Computed values

According to SOGGA, Al2PAs (space group R-3m) has a calculated band gap of 0.27 eV.
According to r2SCAN meta-GGA, HfMn3Li8 (space group #156) (on the lattice of HfMn3Zn8) has a mean distance to the nearest neighbour of 2.585 Å and a mean distance from the Li site to its first shell of neighbours of 2.695 Å.
At the r2SCAN meta-GGA level, NiRu7 (space group P-6m2) (-1.5% biaxial strain in the (10-10) plane) shows a density of states within about 0.2 eV of the Fermi level of 1.065 states/eV per atom, an energy relative to the unstrained cell of 12.31 meV/atom and a mean in-plane stress, positive in tension of -9.853 GPa.
At the HSE06 hybrid DFT level, AgGaSe2 (silver selenogallate) (space group #156) (remark: doubtful: it includes the strain energy of another functional's geometry) shows an energy of formation of -0.40 eV per atom. Experiment gives AgGaSe2 (I-42d) a formation enthalpy of -239.4 kJ/mol (298 K, EMF).
According to PET-OMat-S (machine-learned potential), Li2SiWO6 (space group #146) has an elastic constant C44 of 14.09 GPa, a Poisson's ratio (Hill average) of 0.310, a longitudinal speed of sound in a polycrystal of 5.252 km/s, a transverse speed of sound in a polycrystal of 2.756 km/s and an elastic Debye temperature of 423.4 K.
According to MS0, Pt2In (space group #194) (-1% biaxial strain in the (0001) plane) has a volume of 16.2 Å³ per atom.
At the HSE06 hybrid DFT level, LaAu6Si2 (space group #123) (-1.6% biaxial strain in the (001) plane) shows a volume of 18.5 Å³ per atom.
According to LAK, diamond-cubic germanium has a volume of 24.3 Å³ per atom. In the lab, it shows a volume of 22.63 Å³/atom (diffraction).
According to r2SCAN meta-GGA, SrFeBi2O6 (space group R3) (spins parallel) has a largest spin moment on one atom of 4.000 μB.
At the HSE06 hybrid DFT level, Ag2SiS3 (space group #9) (on the lattice of Ag2GeS3) shows a calculated band gap of 2.30 eV.
According to DFT (PBEsol), Ta5Nb3Mn4In4 (space group I4mm) has a density of states within about 0.4 eV of the Fermi level of 0.724 states/eV per atom.
According to HSE06 hybrid DFT, Sn6S5 (space group #12) has a calculated band gap of 0.00 eV.